Calculated properties

Crystal	Symmetry	System	measured	Method	Bulk modulus [GPa]
CaSr	Pm-3m, no. 221	-	-	DFT (PBEsol)	14
Ni7Pt2Fe3	Pmmm, no. 47	-	-	EAM (force field)	180
Nb2TiVO8	Pmmm	-	-	PET-OMat-S (machine-learned potential)	200
Ga2PAs	P-4m2, no. 115	lattice parameters set to In2PAs values	-	DFT (PBE)	18
rhombohedral graphite (C)	-	-	C (diamond, Fd-3m): bulk modulus 443 GPa	DFT-LDA	162
In9ScLa2	P-3m1, no. 164	-	-	SevenNet-l3i5 (machine-learned potential)	48
Fe6LiGe3Si	R3m, no. 160	-	-	MACE-MPA-0 (machine-learned potential)	119
Hg2MgSeTe2	P3m1, no. 156	lattice parameters set to MgCd2SeTe2 values	-	DFT (PBE)	39
Co3Hf3Ge2Si	P-6, no. 174	-	-	MACE-MPA-0 (machine-learned potential)	174
SnCs4S4	P-43m, no. 215	-	-	DFT (PBE)	11
HfSeTe	P3m1	-	-	PBE+D3(BJ)	32
chalcopyrite LiInTe2	I-42d	-	-	PBE+D3	32
ScAg2Mg	Fm-3m, no. 225	-	-	PET-OMat-S (machine-learned potential)	73
ScGa5N6	R3, no. 146	-	-	GFN1-xTB (tight binding)	102
SnZnPAs	P3m1, no. 156	-	-	DFT-LDA	66
Al3Sc5N8	P3m1, no. 156	-	-	PET-MAD-S 1.6 (machine-learned potential)	157
PtHf4C4Sn	P3m1, no. 156	-	-	PET-OMat-S (machine-learned potential)	126
InAgCs2F6	Fm-3m, no. 225	lattice parameters set to Cs2NaInF6 values	-	MACE-MPA-0 (machine-learned potential)	55
Zn3HgSeSTe2	P3m1	-	-	MACE-MPA-0 (machine-learned potential)	43
MgCaSeTe	R3m, no. 160	-	-	PET-OMat-S (machine-learned potential)	47
Ba2AlSbO6	P4/mmm	-	-	DFT (PBE)	135
Mn2LaCaO6	Fm-3m, no. 225	-	La0.5Ca0.5MnO3 (alloy, orthorhombic perovskite, Pnma): bulk modulus 172 GPa (300 K, synchrotron powder XRD in diamond anvil cell)	MACE-MPA-0 (machine-learned potential)	180
Ti2N2O	Cmc2_1, no. 36	-	-	SevenNet-0+D3(BJ) (machine-learned potential)	38
Cd2SeTe	P-4m2, no. 115	-	-	bond-order (force field)	44